[MACE-MPA-0 (machine-learned potential)] La-Zn-Al compound LaZnAl in C2/m: volume = 23.5 Å^3/atom
[r2SCAN] La-Ag-Cu-Ni compound La4Ag6CuNi in Fmm2: volume = 23.6 Å^3/atom
[PET-MAD-S 1.6 (machine-learned potential)] ZnGeN2 in R3m: volume = 11.5 Å^3/atom [expt.: ZnGeN2 (Pna21): volume = 11.40 Å³/atom (diffraction)]
[PET-OMAD-S+D3(BJ) (machine-learned potential)] cadmium mercury selenide (CdHg5Se6) in P31m: volume = 27.8 Å^3/atom
[PET-OMAD-S (machine-learned potential)] In5Te2SeS2 in R-3m: volume = 25.2 Å^3/atom
[r2SCAN] Ta-Pd compound TaPd3 in Pmmn: volume = 15.2 Å^3/atom [expt.: TaPd3 (I4/mmm): volume = 15.01 Å³/atom (diffraction)]
[r2SCAN] scandium indium telluride (ScInTe2) in R-3m: volume = 30.8 Å^3/atom
[SevenNet-l3i5 (machine-learned potential)] Pt-Ag-Cu-Al compound PtAgCu2Al6 in Cm: volume = 16.1 Å^3/atom